tetragonal LiCuGa2Se4 (101) surface (I-4, no. 82); r2SCAN meta-GGA; E_surf 0.45 J m-2
SrHf3N4 (P63/mmc); r2SCAN meta-GGA; E_f -1.76 eV/atom
monoclinic Ba2ErBiO6 (C2/m, no. 12), Ca_{Er}; the study of a defect (r2SCAN, against HSE06's band edges); defect formation energy at mid-gap under the most favorable growth conditions -0.03 eV
monoclinic Y2O2(SeO3) (P2_1/c, no. 14); the study of doping limits (r2SCAN, against HSE06's band edges); n-type doping limit below the conduction band minimum 2.42 eV
In2HfF6 (P-3m1), (10-12) surface; r2SCAN meta-GGA (remark: perhaps lowered by a distortion); E_surf 0.13 J m-2
triclinic CuIn3Se5 (P1, no. 1); r2SCAN+rVV10; net magnetization 0.00 μ_B/atom
cubic Be15MnS16 (I-43m, no. 217); r2SCAN meta-GGA (remark: the magnetic order is undecided); net magnetization 0.16 μ_B/atom
cubic Li3YN2 (111) surface (Ia-3, no. 206); r2SCAN meta-GGA; IP 2.43 eV
rhombohedral ScIn(BO3)2 (R-3, no. 148), gap: HSE06, wavelength: 589, thickness: 500; r2SCAN meta-GGA; calculated Kane energy parameter of the lowest vertical band-to-band transition 1.96 eV
triclinic Sr7W16AsO48 (P1, no. 1); r2SCAN+U; V/N 14.3 Å³/atom
B1 strontium telluride; r2SCAN meta-GGA; E_f -2.04 eV/atom
monoclinic KCu7Ga8O16 (C2/m, no. 12); r2SCAN meta-GGA; E_f -1.52 eV/atom
orthorhombic SrHgSiSe4 (010) surface (Ama2, no. 40); r2SCAN+rVV10; E_surf 0.54 J m-2
trigonal TiV3C2As2 (10-10) surface (P3m1, no. 156); DFT (PBEsol); E_surf 1.97 J m-2
orthorhombic YInSe3 (Pnma, no. 62); HSE06 hybrid DFT; calculated band gap E_g 1.24 eV
Pd7SnSb2 (I4/mmm); r2SCAN meta-GGA; E_f -0.44 eV/atom
monoclinic Cu16Mg7VO32 (Cm, no. 8); r2SCAN+U; modulus of rigidity (G) 35 GPa; E-modulus 92 GPa
In3GaO6 (R-3); HSE06 hybrid DFT; V/N 12.2 Å³/atom
ZnBeGe2N4 (Pc); the study of doping limits (r2SCAN, against HSE06's band edges); p-type doping limit above the VBM 1.31 eV; n-type doping limit below the conduction band minimum 0.88 eV
orthorhombic ZrNbSb (Pnma, no. 62); r2SCAN meta-GGA; mean formation energy of a set of vacancies 1.75 eV
orthorhombic Sc3UN4 (Cmmm, no. 65); r2SCAN meta-GGA; modulus of rigidity (G) 133 GPa; E-modulus 327 GPa
triclinic zinc molybdate (P-1, no. 2), Cu_{Zn}; r2SCAN, against HSE06's band edges; donor ionisation energy (E_C − E_D) 4.01 eV; acceptor ionization energy 3.46 eV; energy separation between the deepest defect level and the nearest band edge 1.63 eV
tetragonal NpFe4Al8 (I4/mmm, no. 139); r2SCAN meta-GGA (remark: the magnetic order is undecided); maximum on-site magnetic moment 3.45 μ_B; spontaneous magnetization 0.22 T; modulus of the electron spin polarization P(E_F) 1 %; FM stabilisation energy against the most favourable competing order -25 meV per magnetic atom
cubic TiMnBe4 (111) surface (F-43m, no. 216); RPBE; DFT (RPBE) adsorption energy for H* -0.82 eV; DFT (RPBE) adsorption energy for N* -2.16 eV; difference in energy of adsorption (H minus N) at the GGA-RPBE level 1.339 eV
rhombohedral MgZnTi2O6 (R3, no. 146); r2SCAN meta-GGA; density 4.56 g/cm3; energy relative to competing phases 4 meV atom⁻¹; atomization energy per atom 5.90 eV/atom
orthorhombic Ni3O2(BO3) (Pbam, no. 55), (011) facet; r2SCAN meta-GGA; E_surf 1.39 J m-2
orthorhombic HfTaB3 (131) surface (Cmcm, no. 63); RPBE; DFT (RPBE) adsorption energy for H* -0.77 eV; OH adsorption energy using the revised PBE functional of Hammer, Hansen and Nørskov -1.253 eV; ΔE_H* − ΔE_OH* from RPBE 0.49 eV
triclinic LuSc15In16S48 (P1, no. 1); HSE06+D3; net magnetization 0.00 μ_B/atom
orthorhombic Ga5As3Te3 (Pmm2, no. 25); HSE06 hybrid DFT; V/N 26.6 Å³/atom
triclinic MgGe2B2O8 (P-1, no. 2); HSE06 hybrid DFT; calculated minimum direct energy gap 5.17 eV
Rh2O3(II)-type alumina; r2SCAN meta-GGA; E_f -3.21 eV/atom [experiment: Al2O3 (α, R-3c): formation enthalpy -1669.8 kJ/mol (298 K)]
AlB2-type tantalum diboride (P6/mmm, no. 191); DFT-LDA; B_0 334 GPa [experiment: bulk modulus 336.3 GPa (AlB2-type hexagonal, powder, equation of state from high-pressure X-ray diffraction)]